First-principles data

Crystal	Symmetry	Case	expt.	Theory	Remark	Result
ScZrSi	P4/nmm	(100) surface, 12.0 Å film	-	DFT-r2SCAN	-	nearest-neighbor distance averaged over all atoms 2.776 Å; film thickness t from the outermost nuclear positions 10.35 Å; separation of the closest pair of atoms 2.716 Å
(101)-oriented MgB2S4 surface	I4/m	12.3 Å film	-	PBEsol+D3(BJ)	-	EA 3.78 eV
BaAuSn	P-6m2	(11-20) surface, 4.9 Å film	-	DFT-r2SCAN	doubtful	electronic density of states near the Fermi level (within about 0.2 eV) 0.820 states/eV per atom
tetragonal SrCuO2	-	Cd substitutional on Sr, 1 in 8	-	DFT-PBEsol	-	electronic density of states near the Fermi level (within about 0.4 eV) 0.215 states/eV per atom
Ba2ScSbO6	Fm-3m	Ge substituting for Sb, 1 in 4	-	DFT-PBEsol	doubtful	total spin moment m_s of the cell 0.300 Bohr magnetons; largest on-site spin moment 0.022 Bohr magnetons
beta-GaS	P63/mmc	-	band gap 2.5 eV	DD-r2SCANH	-	computed width of the largest electronic gap close to E_F 2.737 eV; computed electronic gap between occupied and empty levels 2.737 eV
bismuth oxyselenide	I4/mmm	Ga substitutional on Bi, 1 in 10	-	GW (G₀W₀@r2SCAN)	-	computed width of the largest electronic gap close to E_F 1.260 eV; computed electronic gap between occupied and empty levels 1.260 eV
M-type yttrium orthotantalate	-	Mo substitutional on Y, 1 in 8	-	DFT (LDA)	-	total spin moment m_s of the cell 3 Bohr magnetons; largest on-site spin moment 2.314 Bohr magnetons
Rh4Co4Hg4Al3Ga	P-43m	-	-	MACE-MPA-0 (machine-learned potential)	-	transverse sound velocity v_t of the polycrystalline aggregate 1.764 km/s; Debye temperature from elastic constants 241.3 K
(100)-oriented TiMo6 surface	Fmmm	7.8 Å film	-	N12	-	electronic density of states near the Fermi level (within about 0.2 eV) 1.024 states/eV per atom
LiFeW2O8	C2/c	-	ordered moment 4.2 μB (for Fe, give or take 0.1, the amplitude of a nearly circular cycloid, at 5 K, by neutron diffraction, on a powder)	PBEsol+U	not the ground state	largest on-site spin moment 4.144 Bohr magnetons
Ba2LaRuO6	P-1	-	ordered moment 1.96 μB (powder, for Ru, neutron diffraction)	GAM	not the ground state; doubtful: differences from other cells or methods may come from unequal k-meshes, smearings or other settings	largest on-site spin moment 2.093 Bohr magnetons
rock-salt TaC	Fm-3m	(001) surface, 8.9 Å film	-	rev-vdW-DF2	-	computed band-gap energy 0.00 eV
(001)-oriented scheelite europium(III) vanadate surface	-	8.5 Å film	-	DFT-r2SCAN	-	largest on-site spin moment 6.056 Bohr magnetons
zircon-type neodymium chromate(V)	-	-	volume 13.99 Å³/atom (diffraction)	DFT-PBEsol	-	mean atomic volume 13.8 Å^3/atom
A15 V3Al	-	-	a = 4.85 Å (A15)	DFT-r2SCAN	-	lattice constant a 4.782 Å
Hf2TaRu	P4/mmm	(110) surface, 9.1 Å film	-	DFT-PBEsol	-	E_vac − E_F 4.27 eV
ZrTiNi4Al2	P4/mmm	-	-	DFT-PBEsol	-	electronic density of states near the Fermi level (within about 0.4 eV) 0.728 states/eV per atom
YC3O6H3	R3m	-	-	DFT-HSE06	-	computed width of the largest electronic gap close to E_F 5.908 eV; computed electronic gap between occupied and empty levels 5.908 eV
CaBiSbO4	C2/m	-	-	SevenNet-l3i5 (machine-learned potential)	-	mean atomic volume 17.4 Å^3/atom
dimagnesium silicate	Cmc2_1	Bi substitutional on Mg (4-fold site), 1 in 20	-	DFT-r2SCAN	-	substitutional energy 7.95 eV
Sc4SbS2	P2_1/m	Se substitutional on S, 1 in 8	-	DFT-PBEsol	-	substitutional energy 0.87 eV
YZrAs	I4/mmm	neutral antisite As on the Y sublattice, 30-atom cell, from the pure elements	-	DFT-HSE06	doubtful: it includes the strain energy of another functional's geometry	E_f 2.59 eV
Rh5Zn4Si	P4/mmm	-	-	SevenNet-0 (machine-learned potential)	-	formation energy -0.54 eV atom⁻¹